First-principles data

Q: What does r2SCAN give for WHfO₅ in I4mm (under 8 GPa)?
A: The volume is 18.1 Å³/atom.

Task: estimate the PBEsol result for LaY in P-6m2 (+2.4% biaxial strain in the (0001) plane).
Answer: strain normal to the (0001) plane -1.502 %

Task: estimate the SevenNet-l3i5 (machine-learned potential) result for TiPbSr₂O₆ in P4/mmm (remark: without LO-TO splitting).
Answer: top optical phonon 704 cm-1

Task: estimate the PBEsol result for Li2TaNbO6 in I4mm.
Answer: volume 12.3 Å³/atom

Task: estimate the r2SCAN+rVV10 result for Mo4SSeTe6 in P3m1 (+0.8% biaxial strain in the (0001) plane).
Answer: volume 24.3 Å³/atom

In experiments on unstrained W (Im-3m), the volume is 15.85 Å³/atom (diffraction).
Q: What does PBE give for W in Im-3m (+1% biaxial strain in the (001) plane)?
A: The volume is 16.2 Å³/atom.

Task: estimate the PBE result for a nanosheet of BN.
Answer: lowest optical phonon at the zone centre (negative if imaginary) 802.0 cm⁻¹

Q: What does SevenNet-0 (machine-learned potential) give for Al₂CuPt in P4/mmm?
A: The lowest optical phonon at the zone centre (negative if imaginary) is 66.93 cm⁻¹.

Task: estimate the r2SCAN+D3(BJ) result for AlIn₂ScO₆ in Cm (biaxial ε∥ = +2%, (010) plane).
Answer: mean electron mass 0.34 m_e

Task: estimate the BLYP result for CaZn5O6 in Cm.
Answer: volume 13.6 Å³/atom

Q: What does PBEsol give for NbHf₂AlO₈ in Cmm2?
A: The density is 7.391 g/cm³, the mean distance to the nearest neighbour is 1.966 Å, the lattice constant a is 6.588 Å, the lattice constant b is 6.682 Å, the lattice constant c is 6.174 Å and the mean distance from the Al site to its 6 nearest neighbours is 1.950 Å.

In experiments on Sn (I41/amd), the Young's modulus is 44.3 GPa (tensile). In experiments on Sn (body-centred tetragonal, I41/amd), the shear modulus is 19 GPa.
Task: estimate the r2SCAN result for bct Sn in I4/mmm.
Answer: density of states within about 0.2 eV of the Fermi level 0.522 states/eV per atom, mean Fermi velocity 15.57 10⁵ m/s, shear modulus (Hill average) 10.73 GPa, Young's modulus (Hill average) 30.08 GPa, elastic constant C11 58.05 GPa and elastic constant C12 42.56 GPa